Calculated properties

Compound & Space group & Case & Method & Remark & Result & measured \\
\hline
Ca$_{2}$MgRuO$_{6}$ (calcium magnesium ruthenium oxide) & C2/m & strontium replacing magnesium, 1 in every 4 substituted & r²SCAN & - & lattice constant a 9.473 Å; lattice constant b 5.519 Å; lattice constant c 5.544 Å; mean distance from the doped site to its 6 nearest neighbours 2.328 Å; change in volume per atom 5.365 % & - \\
Zn$_{4}$SSe$_{3}$ & Cm & neutral selenium monovacancy (site 3 of 3), 32-atom simulation cell & evGW0@r²SCAN & - & calculated widest gap near the Fermi level 3.126 eV; calculated gap between filled and empty levels 3.126 eV & - \\
BaSc$_{2}$S$_{3}$ (barium scandium sulfide) & P$\bar{3}$m1 & (11$\bar{2}$0) facet, 9.5 Å thick layer & HSE & - & calculated band gap 0.00 eV & - \\
Cd$_{2}$GeSiP$_{4}$ & I$\bar{4}$ & sulfur replacing phosphorus, 1 in every 20 substituted & r²SCAN & - & lattice constant a 5.729 Å; lattice constant c 10.73 Å; mean distance from the doped site to its 4 nearest neighbours 2.530 Å; change in volume per atom 0.799 % & - \\
Ni$_{6}$GeTe$_{2}$ & I4mm & (100) facet, 7.4 Å thick layer & HSE & - & work function 4.62 eV & - \\
Mg-Sc-Zn compound MgSc$_{2}$Zn & P4/mmm & (110) facet, 4.7 Å thick layer & GGA-PBEsol & - & density of states within about 0.2 eV of the Fermi level 1.538 states/eV per atom & - \\
Ce$_{3}$YRh$_{4}$P$_{4}$ (cerium yttrium rhodium phosphide) & C2 & - & r²SCAN & - & density of states within about 0.4 eV of the Fermi level 1.684 states/eV per atom; energy of mixing from YRhP and CeRhP in the I41md structure 2.048 meV/atom & - \\
HfTiZnGa & I-4m2 & (100) surface, 4.1 Å film & HSE & doubtful: it includes the strain energy of another functional's geometry & surface energy 1.79 J/m² & - \\
In$_{3}$GaPSb$_{3}$ & R3m & tellurium replacing phosphorus, 1 in every 4 substituted & PET-OMat-S (machine-learned potential) & - & substitution energy -0.42 eV & - \\
LaSbP2 & Cm & - & SevenNet-0 (machine-learned potential) & - & shear modulus (Hill average) 21.32 GPa; Young's modulus (Hill average) 57.39 GPa; Poisson's ratio (Hill average) 0.346; longitudinal speed of sound in a polycrystal 4.081 km/s; transverse speed of sound in a polycrystal 1.981 km/s; elastic Debye temperature 227.7 K & - \\
Zn$_{3}$Ta$_{2}$O$_{8}$ (zinc tantalum oxide) & C2/c & gold replacing zinc (site 2 of 2), 1 in every 6 substituted & HSE & - & substitution energy 5.16 eV & - \\
Sc-Pd-In compound ScPd$_{5}$In$_{2}$ & I4/mmm & neutral indium monovacancy, 32-atom simulation cell & r²SCAN & - & mean outward shift of the defect site's first shell of neighbours -0.058 Å; largest shift of a host atom 0.226 Å & - \\
Mn-Pd-Ga compound MnPd$_{3}$Ga$_{2}$ & P4/mmm & - & GGA-PBEsol & - & density of states within about 0.2 eV of the Fermi level 0.489 states/eV per atom; spin polarisation near the Fermi level -13.38 %; largest spin moment on one atom 3.902 μB & - \\
Al4CO4 & Cmc21 & Pb substituting for Al (site 3 of 3), 6.25% Pb & r²SCAN+rVV10 & - & net spin moment of the cell 1 μB; largest spin moment on one atom 0.333 μB & - \\
calcium hexafluoroplumbate & Fm$\bar{3}$m & - & LC-ωPBE & - & calculated widest gap near the Fermi level 11.82 eV; calculated gap between filled and empty levels 11.82 eV & - \\
Ti2TaNbCo12 & P4/mmm & neutral Ti vacancy, 32-atom cell, from the pure elements & r²SCAN+rVV10 & doubtful: the cells may be in different spin or electronic states, so their differences needn't come from the stated change & formation energy 1.83 eV & - \\
BiInS$_{3}$ (bismuth indium sulfide) & Pnma & - & r²SCAN & - & calculated smallest direct gap 2.029 eV & BiInS3 (Pnma): band gap 1.3 eV (film, 500 nm, optical absorption) \\
Ga$_{4}$AlN$_{4}$P & Imm2 & neutral nitrogen-on-phosphorus antisite, 50-atom simulation cell & r²SCAN & - & mean outward shift of the defect site's first shell of neighbours -0.285 Å; largest shift of a host atom 0.288 Å & - \\
MgSnP (magnesium tin phosphide) & R$\bar{3}$m & - & MGGAC & - & calculated band gap 0.75 eV & - \\
La-Al compound La$_{3}$Al$_{4}$ & Immm & - & GGA-PBEsol & - & bulk modulus 47 GPa & - \\
BaGeAs$_{2}$ & I$\bar{4}$2d & (110) facet, 13.2 Å thick layer & r²SCAN & - & surface energy 0.43 J/m² & - \\
Mg-Rh-Cu compound Mg$_{3}$RhCu$_{2}$ & P4/mmm & (110) facet, 4.4 Å thick layer & v2-sregTM & - & work function 3.58 eV & - \\
Pt-Pd-Ga compound PtPd$_{3}$Ga$_{4}$ & R3 & zinc replacing gallium (next to 6 Ga, 6 Pd and 1 Pt), 1 in every 16 substituted & r²SCAN+SOC & doubtful: it includes the strain energy of another functional's geometry & substitution energy 0.35 eV & - \\
YTaAl & P4/nmm & (100) surface, 6.1 Å film & GGA-PBEsol & - & work function 3.54 eV & - \\